Computed values

DFT (r2SCAN) gives ScInO3 (space group #161) an electron band mass of 0.40 m0.
DFT (r2SCAN) gives substitutional O on the N site in Zn3Ti3N (space group #227) (1 in 4) (remark: doubtful: it includes the strain energy of another functional's geometry) a substitutional energy of -1.65 eV.
MACE-MPA-0 (machine-learned potential) predicts that the neutral Si vacancy (site 2 of 2) in Pd6GeSi2 (space group #143) (27-atom cell, from the pure elements) has a formation enthalpy of 2.39 eV.
DFT-PBE gives L12 Pd3Cu a bulk modulus B of 165 GPa.
PBE+D3(BJ) predicts that a 2D sheet of WSSe (space group #160) (2 layers) has a cleaving energy of 0.63 J m-2.
PET-OMat-S (machine-learned potential) predicts that Al3Ag (space group #166) has a formation energy of -0.03 eV/atom.
DFT-PBEsol predicts that VNb2CN2 (space group #139) has a bulk modulus B of 264 GPa.
r2SCAN+D3(BJ)-ATM gives a (10-10)-oriented hexagonal ReB2 surface (5.0 Å film) an electron work function of 4.58 eV.
PET-OMat-S (machine-learned potential) predicts that the (10-11) surface of IrPd (space group R-3m) (4.8 Å film) has an E_surf of 1.85 J m-2.
PBE+D3(BJ) predicts that a sheet of 2H-TaS2 (space group P63/mmc) (2 layers) has an electron work function of 5.96 eV. In experiments on TaS2 (P63/mmc), the work function is 5.6 eV.
WC gives LiSbSn2O6 (space group #146) a calculated bandgap of 1.40 eV.
PET-MAD-S 1.6 (machine-learned potential) gives a (11-20)-oriented In2PSb surface (space group #160) (8.8 Å film) an E_surf of 0.48 J m-2.